Mo2O8Zr in #15 / r2SCAN+rVV10 / calculated band gap 3.33 eV
RbIO2F2 in Pca21 / r2SCAN+rVV10 / calculated band gap 4.61 eV
BBaFO3Zn in #174 / evGW0 / calculated band gap 6.82 eV [lab value: optical gap = 5.56 eV (UV cut-off)]
Ag2BaS4Si in #23 / DD-r2SCANH with spin-orbit coupling / calculated band gap 2.46 eV [lab value: Ag2BaS4Si (I-42m): band gap = 2.2 eV (powder, diffuse reflectance)]
MgMoN2 in P63/mmc / DD-r2SCANH with spin-orbit coupling / calculated band gap 1.24 eV
Mg2P4SiSn in #82 / hybrid DFT (HSE06) / calculated band gap 2.34 eV
BaO4Y2 in #62 / hybrid DFT (HSE06) / calculated band gap 4.86 eV
BiCe3Te2 in #164 / r2SCAN+rVV10 / calculated band gap 0.00 eV
N3ScW in #161 / G0W0 with spin-orbit coupling / calculated band gap 2.18 eV
MgZnTi2O6 in R3 / hybrid DFT (HSE06) / calculated band gap 4.98 eV
P4S5 in #4 / DD-RSH-CAM / calculated band gap 3.85 eV
AlInO3 in #194 / HSEsol / calculated band gap 4.17 eV
Y2SO6 in P212121 / DD-RSH-CAM with spin-orbit coupling / calculated band gap 7.08 eV
HgP2 in #194 / HSE06 with spin-orbit coupling / calculated band gap 0.28 eV
In2S5 in #12 / HSE06 with spin-orbit coupling / calculated band gap 1.79 eV
O7Rb2Sn3 in #62 / hybrid DFT (HSE06) / calculated band gap 3.41 eV